Calculated properties

Q: What does vdW-DF3-opt2 give for Rh5Sn (space group R32)?
A: The atomic volume is 15 A^3/atom.

Q: What does PET-MAD-S 1.6 (machine-learned potential) give for Ti3Au (space group I4/mmm, No. 139)?
A: The atomic volume is 17 A^3/atom.
In the lab, Ti3Au (Pm-3m) shows a volume of 17.83 Å³/atom (diffraction).

Task: estimate the rVV10 result for SnBiSe3 (space group R-3).
Answer: atomic volume 30 A^3/atom

Task: estimate the PBEsol result for Cd2SnPbGe2P2As2 (space group P1) (+0.8% biaxial strain in the (100) plane).
Answer: atomic volume 24 A^3/atom